First-principles data

Pb3C2Ge (P3m1, #156)
functional: rSCAN
remark: doubtful: it includes the strain energy of another functional's geometry
formation enthalpy: 1.2 eV per atom

HfTi2N2O (I4mm)
functional: DFT (PBE)
mean atomic volume: 11 Å³ per atom

Rh3LaB2 (P6/mmm, #191)
functional: MS2
remark: doubtful: it includes the strain energy of another functional's geometry
formation enthalpy: -0.6 eV per atom

ordered ZnS0.5Se0.5 (P3m1, #156)
functional: DFT (PBEsol)
c33: 135.9 GPa
c44: 25.49 GPa
isotropic Poisson ratio (VRH): 0.311
longitudinal wave velocity of the polycrystalline aggregate: 4.810 km/s
polycrystalline transverse sound velocity: 2.519 km/s
Debye characteristic temperature from elastic data: 305.0 K

GaSc3C (Pm-3m, #221)
functional: PET-MAD-S 1.6 (machine-learned potential)
mean atomic volume: 18 Å³ per atom

γ-CuTi (P4/nmm, #129), +0.8% uniaxial strain along [100]
functional: EAM (force field)
mean atomic volume: 15 Å³ per atom
experiment: unstrained CuTi (P4/nmm): volume = 14.22 Å³/atom (diffraction)

ordered InTe0.5Se0.25S0.25, 2D slab
functional: HSE06@PBE
computed bandgap energy: 1.6 eV

ordered ZnS0.625Se0.375 (P3m1, #156), +1% biaxial strain in the (0001) plane
functional: PET-MAD-S 1.6 (machine-learned potential)
mean atomic volume: 21 Å³ per atom

Ga5InP3As3 (P3m1, #156), at 1.5 GPa
functional: DFT (PBE)
mean atomic volume: 23 Å³ per atom

ordered Ba0.5Sr0.5HfO3 (P4/mmm, #123), P4/mmm order with 33% unlike pairs
functional: DFT (PBE)
lattice constant a: 4.179 Å
unit cell dimension c: 8.359 Å
density: 7.710 g/cm^3
mean nearest-neighbour distance: 2.253 Å

YAgO2 (R-3m, #166)
functional: mBJ
orientationally averaged effective hole mass (harmonic average): 1.401 mₑ

GeSi5 (Imm2, #44)
functional: PET-OMat-S (machine-learned potential)
formation enthalpy: 0.0 eV per atom

Ge2BiGaTe5 (R3m, #160)
functional: DFT-LDA
near-Fermi-level density of states (DOS, window half-width ≈ 0.2 eV): 0.312 states/eV per atom

ZnNaP (P4/nmm, #129), +3% uniaxial strain along [001], other dimensions held
functional: DFT (PBEsol)
computed bandgap energy: 0.9 eV

AsSbSeTe2 (R3m, #160)
functional: vdW-DF-C09
remark: doubtful: the gap is so narrow that the bands may be inverted
effective mass of electrons: 0.10 mₑ

MoSeTe, 2D slab
functional: DFT (PBEsol)
remark: doubtful
electron affinity χ: 3.4 eV

ordered PbZr0.5Ti0.5O3 (Pmm2, #25), +1.2% biaxial strain in the (001) plane
functional: SevenNet-l3i5 (machine-learned potential)
E_strain: 1.614 meV/atom
average in-plane normal stress (+ tensile, − compressive): 1.590 GPa

ordered Sn0.5Ge0.5O2 (P-421m, #113)
functional: PBE+U
orientationally averaged effective hole mass (harmonic average): 1.459 mₑ

Ni2ZnC (Fm-3m)
functional: revPBE
formation enthalpy: 0.8 eV per atom

In2GaAl2Sb5 (Cm), -3% biaxial strain in the (001) plane
functional: rSCAN
effective mass of electrons: 0.15 mₑ

Sb2SeTe2, sheet, +3.6% biaxial strain in its plane
functional: DFT (PBEsol)
remark: doubtful
electron affinity χ: 4.7 eV

W2MoTe2SSe3, sheet, +0.75% biaxial strain in its plane
functional: Stillinger-Weber (force field)
E_strain: 1.462 meV/atom
avg. in-plane σ2D (tension > 0): 0.944 N/m

2H-SiC (P63mc), started as wurtzite
functional: DFT (PBE)
total energy with respect to the R3m structure: 3.25 meV/atom

Ga2InScO6 (R3, #146), R3 order with 46% unlike pairs
functional: DFT (PBEsol)
ΔE relative to the R3 ordered structure (54% unlike pairs): 11.06 meV/atom